- SO$_{2}$ [Aea2, no. 41], +2% uniaxial strain along [010], other dimensions held: HSE06+D3 electron effective mass 2.85 m0
- LuNiGa5 [P4/mmm]: HSE12s cell volume per atom 17 Å³ per atom
- B$_{3}$Al$_{4}$As$_{6}$P [Imm2, no. 44]: PET-OMAD-S (machine-learned potential) Hill shear modulus 50.50 GPa, Young's modulus (Voigt–Reuss–Hill average) 127.8 GPa, Poisson's ratio (Voigt–Reuss–Hill average) 0.266, Vickers hardness H$_{V}$ from an empirical formula 7.625 GPa, polycrystalline longitudinal sound velocity 6.269 km/s, aggregate shear-wave velocity V$_{S}$ 3.540 km/s
- Y$_{2}$CoPdSi$_{2}$ [Pmmn, no. 59]: DFT-PBE formation energy from the elements -0.8 eV atom⁻¹
- Pd4Co5 [I4/mmm], no spin: r²SCAN+SOC density of electronic states g(E) within roughly 0.2 eV on either side of the Fermi level 2.448 states/eV per atom
- Cd$_{6}$S$_{2}$SeTe$_{3}$ [Cm, no. 8], -2% biaxial strain in the (001) plane: GW (G0W0@r²SCAN) calculated smallest direct gap 1.229 eV
- C$_{18}$H$_{10}$S$_{4}$ [P-1, no. 2]: r²SCAN+rVV10 electron effective mass 2.16 m0
- Cu$_{2}$SnZnO$_{4}$ [P2/m, no. 10], at 16 GPa: DFT-PBEsol median photon energy of the optical transitions 5.030 eV
- BaTi$_{2}$SnO$_{6}$ [P4/mmm, no. 123]: rMS-RPBEl calculated smallest direct gap 1.777 eV
- HfPt$_{2}$S$_{2}$Se$_{4}$ [P-3m1, no. 164]: MS0 (remark: doubtful: it includes the strain energy of another functional's geometry) formation energy from the elements -0.8 eV atom⁻¹
- CaRh$_{5}$ [P6/mmm, no. 191]: DFT-PBEsol cell volume per atom 16 Å³ per atom
- PbZrO$_{3}$ [P2$_{1}$/m, no. 11], +1.2% uniaxial strain along [010]: DFT-PBEsol electron effective mass 0.59 m0
- WRu3 [Imm2], -4.5% uniaxial strain along [001]: DFT (r2SCAN) distance from Ru to its farthest first-shell neighbor 2.800 Å, mean strain normal to the load axis 1.379 %
- Cd$_{3}$P$_{2}$O$_{8}$ [P-1, no. 2]: hybrid DFT (HSE06) cell volume per atom 14 Å³ per atom [measured: Cd3P2O8 (Cmce): volume = 12.59 Å³/atom (diffraction)]
- MnNi2Bi3S6 [C2/m]: DFT (LDA) net magnetization 0.1 Bohr magnetons per atom
- CaZnBiSb [I4/mmm], -1% biaxial strain in the (100) plane: DFT (r2SCAN) density of electronic states g(E) within roughly 0.2 eV on either side of the Fermi level 0.133 states/eV per atom, strain energy E$_{s}$ 1.212 meV per atom, mean in-plane stress σ$_{∥}$ (positive = tensile) -0.703 GPa
- In$_{2}$AlAs$_{2}$Sb [P-3m1, no. 164], -1% biaxial strain in the (0001) plane: DFT (r2SCAN) unit cell dimension a 3.905 Å, lattice constant c 10.35 Å, mass density 6.419 g cm⁻³, nearest-neighbor distance averaged over all atoms 2.780 Å, shortest bond length from Al to its first coordination sphere 2.666 Å, distance from Al to its farthest first-shell neighbor 2.666 Å
- MgZnO$_{2}$ [Pmmn, no. 59]: DFT-PBEsol formation energy from the elements -2.1 eV atom⁻¹
- GdAgOSe [P4/nmm, no. 129]: SevenNet-l3i5 (machine-learned potential) lowest optical phonon frequency at Γ (imaginary shown as negative) 31.03 cm-1
- Pb$_{2}$Sn$_{2}$STe$_{3}$ [P4/mmm, no. 123]: PET-OMAD-S (machine-learned potential) formation energy from the elements -0.3 eV atom⁻¹
- Ca$_{3}$Cu$_{3}$Ga$_{6}$Sn$_{2}$Si [C2, no. 5], at 3 GPa: DFT-PBEsol cell volume per atom 18 Å³ per atom
- Rb$_{3}$KIn$_{4}$Bi$_{4}$H$_{4}$ [R3m, no. 160], on the lattice of Rb3KIn4Sb4H4: DFT (r2SCAN) (remark: doubtful) directionally averaged hole effective mass (harmonic mean) 0.153 m0
- MoCoB2 [Pnma]: DFT-PBEsol calculated band gap 0.0 eV
- V$_{2}$Sn$_{3}$SSe$_{9}$ [P3m1, no. 156], on the lattice of Ta2Sn3SSe9: rev-vdW-DF2 density of electronic states g(E) within roughly 0.4 eV on either side of the Fermi level 0.456 states/eV per atom, spin polarisation near the Fermi level 63.13 %, maximum local spin moment 1.302 μB
- rock-salt YAs [Fm-3m]: SCAN+rVV10 density of electronic states g(E) within roughly 0.2 eV on either side of the Fermi level 0.083 states/eV per atom
- CdC2N2S2 [C2/c], on the lattice of CaC2N2S2: DFT (LDA) calculated band gap 1.3 eV
- SrPO3 [I4/mmm]: DFT-PBEsol bulk modulus 176 GPa
- PtNiF$_{2}$ [R-3m, no. 166]: mBEEF (remark: doubtful: it includes the strain energy of another functional's geometry) formation energy from the elements -1.2 eV atom⁻¹
- Ti$_{2}$WCo$_{6}$Ni$_{3}$ [R3m, no. 160]: DFT-PBEsol cell volume per atom 11 Å³ per atom
- C$_{2}$H$_{4}$N$_{2}$S$_{2}$ [P2$_{1}$/c, no. 14]: r²SCAN+D3(BJ) (remark: doubtful) directionally averaged hole effective mass (harmonic mean) 2.699 m0
- cubic Ba₂MnWO₆ [Fm-3m, cubic], at 10 GPa: DFT (r2SCAN) cell volume per atom 13 Å³ per atom
- InAl$_{3}$As$_{4}$ [Pc, no. 7]: PET-OMat-S+D3(BJ) (machine-learned potential) relative energy vs. Pmm2 ordering 1.090 meV per atom